Compound  Space group  System  Method  Remark  Result  experiment
MoVS2Se2  P-6m2  -  optB88-vdW  doubtful: it includes the strain energy of another functional's geometry  ΔH_f -0.88 eV per atom  -
ordered In₀.₁₂₅Ga₀.₈₇₅Se₀.₆₂₅S₀.₃₇₅  P3m1, trigonal  (0001)-plane biaxial strain: -4.5%  optB88-vdW  -  calculated smallest valence-to-conduction band gap at the same k-point 2.121 eV  -
C₅H₅I₃Zr  P2₁/m, monoclinic  at 1.5 GPa  optB88-vdW  -  calculated smallest valence-to-conduction band gap at the same k-point 2.296 eV  -
Ta4V5  I4/mmm  -  PET-OMAD-S (machine-learned potential)  -  G_VRH 27.97 GPa; Young's modulus (Voigt–Reuss–Hill average) 79.59 GPa; single-crystal elastic constant C11 241.1 GPa; single-crystal elastic constant C12 134.3 GPa; single-crystal elastic constant C13 136.6 GPa; single-crystal elastic constant C33 245.7 GPa  -
Mn₆InGa₃Al₂  Cm, monoclinic  -  MS0  -  net spin moment 1.30 μB/atom  -
ordered In₀.₆₂₅Ga₀.₃₇₅As  Pmm2, orthorhombic  -  SevenNet-l3i5 (machine-learned potential)  -  cell volume per atom 27.4 Å^3/atom  -
ordered Sn₀.₅Ge₀.₅AuP₂  I4̄2m, tetragonal  -  rMS-RPBEl  -  ΔH_f 0.04 eV per atom  -
PbGe3Te4  R3m  -  QSGW+BSE  -  median optical transition energy E_med 2.229 eV  -
Nb₄O₅  P4₂/nmc, tetragonal  -  PET-MAD-S 1.6 (machine-learned potential)  -  cell volume per atom 11.9 Å^3/atom  volume = 11.83 Å³/atom (diffraction)
TiSOCl₆  P1̄, triclinic  (001)-plane biaxial strain: -2%  HSE06+D3(BJ)  -  calculated energy gap 3.62 eV  -
barium digermanide  I4/mmm, tetragonal  -  hybrid DFT (HSE06)  -  average DOS within approximately ±0.2 eV of the Fermi level 0.270 states/eV per atom; average band velocity magnitude at E_F 11.32 10⁵ m/s  -
ordered MgS₀.₅Se₀.₂₅Te₀.₂₅  P4̄m2, tetragonal  -  DFT (r2SCAN)  -  bulk modulus B 51 GPa  -